Computed values

PBEsol+DMFT at 600 K, paramagnetic gives K2Mn2O3 (P21/c) a maximum DMFT instantaneous local moment √⟨m_z²⟩ of 4.81 μ_B, a max. long-lived local moment m$_{z}$ (DMFT, PM phase) of 4.8 μ_B and a paramagnetic DFT+DMFT gap of 2.5 eV.
r2SCAN gives Hf$_{9}$Fe$_{2}$Ni$_{6}$ intermetallic (P$\bar{3}$1m) an atomic volume of 16.4 Å³/atom.
HSE06 predicts that lanthanum zinc titanium oxide (La$_{2}$ZnTiO$_{6}$) (P2$_{1}$/c) has a computed minimum direct band gap of 4.69 eV. In experiments on it, the band gap is 3.9 eV (powder, diffuse reflectance).
HSE06 predicts that silver gold indium selenide (Ag$_{3}$Au$_{2}$In$_{5}$Se$_{10}$) (Cm) has a computed energy gap of 1.42 eV.
r²SCAN+U predicts that inverse spinel CoFe$_{2}$O$_{4}$ (P4$_{1}$22) has a largest local moment of 3.94 μ_B, a magnetic polarization J of 0.47 T and an energy by which FM order is favored over the best competing order of -207 meV per magnetic atom. Experimentally, CoFe2O4 (spinel, Fd-3m) has a saturation magnetisation of 0.53 T (saturation).
r²SCAN+U predicts that magnesium nickel aluminum oxide (Mg$_{3}$Ni$_{2}$Al$_{2}$O$_{8}$) (C2/m) has a largest local moment of 1.64 μ_B, a magnetic polarization J of 0.00 T and an energy by which FM order is favored over the best competing order of -133 meV per magnetic atom.
r2SCAN gives tantalum tungsten molybdenum phosphide (TaW$_{2}$Mo$_{3}$P$_{2}$) (C2) (non-spin-polarized) a formation enthalpy of -0.38 eV/atom.
r2SCAN gives Er$_{2}$O$_{2}$(CN$_{2}$) (P$\bar{3}$m1) a crystal density of 7.19 g/cm³ and an E$_{compound}$ − E$_{competing}$ phases of -65 meV per atom.
r2SCAN gives NaAgBr2 (P4/mmm) a crystal density of 4.83 g/cm³, an E$_{compound}$ − E$_{competing}$ phases of 3 meV per atom and a cohesion energy of 2.78 eV/atom.
an optimally tuned hybrid with spin-orbit coupling gives AsPO$_{4}$ (Pnma) a computed energy gap of 7.89 eV.
PBE gives InTeBr (P2$_{1}$/c) an atomic volume of 40.7 Å³/atom. When InTeBr (P21/c) is measured, the volume is 34.31 Å³/atom (diffraction).
r²SCAN+U gives CsBaCo2O5 (#8) a computed energy gap of 1.38 eV.
r2SCAN predicts that Zr$_{2}$Fe$_{3}$Al intermetallic (R$\bar{3}$m) has a crystal density of 6.81 g/cm³, an E$_{compound}$ − E$_{competing}$ phases of 14 meV per atom, a cohesion energy of 5.12 eV/atom and a total DOS at the Fermi energy of 0.78 per eV per atom.
r2SCAN gives ReTc3 (P63/mmc) a crystal density of 13.91 g/cm³, an E$_{compound}$ − E$_{competing}$ phases of 4 meV per atom, a cohesion energy of 6.58 eV/atom and a total DOS at the Fermi energy of 0.90 per eV per atom.
PBEsol+DMFT at 600 K with a fixed double counting, paramagnetic gives potassium vanadium arsenide (K$_{2}$VAs$_{2}$) (Ibam) (double counting: fixed, kelvin: 600) an energy gap from paramagnetic DMFT of 0.0 eV, a max. long-lived local moment m$_{z}$ (DMFT, PM phase) of 1.1 μ_B and a maximum DMFT instantaneous local moment √⟨m_z²⟩ of 2.06 μ_B.
r2SCAN gives SrTiSiO$_{5}$ (C2/c) a formation enthalpy of -3.31 eV/atom.